Within DFT-PBEsol, La2YIn3Se4S2 [P-1, No. 2] is found to have a hole eff. mass (directional harmonic avg.) of 0.322 mₑ and an alloy formation enthalpy from the C2/m parent compounds La2YIn3S6 and La2YIn3Se6 of -1.566 meV/atom.
Within mBJ, Sr5PbTe6 [P-31m] (remark: doubtful) is found to have a hole eff. mass (directional harmonic avg.) of 0.635 mₑ.
Within DFT-r2SCAN, KLiTe [P4/nmm, No. 129] (remark: doubtful) is found to have a hole eff. mass (directional harmonic avg.) of 0.704 mₑ.
Na2PtS2 [Immm] was studied in rev-vdW-DF2, where its hole eff. mass (directional harmonic avg.) equals 1.130 mₑ.
Within DFT (LDA), BaSrCa2Zn2N4 [Amm2] is found to have a hole eff. mass (directional harmonic avg.) of 0.611 mₑ, a VRH shear modulus G of 30.71 GPa, a VRH-averaged elastic modulus E of 81.91 GPa, a maximum zone-centre vibrational frequency of the computational cell of 717.7 cm⁻¹, a Poisson's ratio (Hill) of 0.334 and a longitudinal acoustic velocity (polycrystalline average) of 5.136 km s⁻¹.
A two-dimensional (2D) nanosheet of ordered GeS0.25Se0.75 [Cmc2_1, No. 36] (1 monolayer) was studied in r²SCAN+rVV10 (remark: doubtful: it relaxed to a cell whose proportions differ from the given one's by over 8%), where its hole eff. mass (directional harmonic avg.) equals 0.292 mₑ.
A two-dimensional (2D) nanosheet of Th2S2SeH2 [R-3m, No. 166] (2L) was studied in r²SCAN+D3(BJ), where its hole eff. mass (directional harmonic avg.) equals 1.010 mₑ.
TaOsSb [F-43m, No. 216] was studied in r²SCAN+SOC, where its hole eff. mass (directional harmonic avg.) equals 0.612 mₑ.
CoTeMoO6 [P2_12_12, No. 18] was studied in HISS (remark: not the ground state), where its hole eff. mass (directional harmonic avg.) equals 4.044 mₑ and its maximum site-projected spin moment equals 2.725 μB. As measured, it has an ordered moment of 3.444 μB (single crystal, for Co, 5 K, single-crystal neutron diffraction).
Within DFT-r2SCAN, SnGeSi5C [I-4] is found to have a hole eff. mass (directional harmonic avg.) of 0.310 mₑ, a VRH shear modulus G of 74.33 GPa, a VRH-averaged elastic modulus E of 179.8 GPa, an elastic stiffness constant C11 of 179.2 GPa, an elastic stiffness constant C12 of 64.57 GPa and an elastic stiffness constant C13 of 68.58 GPa.
Au3VSe4 [P-43m, No. 215] was studied in SCAN+rVV10, where its hole eff. mass (directional harmonic avg.) equals 0.343 mₑ.
Cs2Cd2OSe2 [C2/m] was studied in DFT (LDA), where its hole eff. mass (directional harmonic avg.) equals 0.597 mₑ.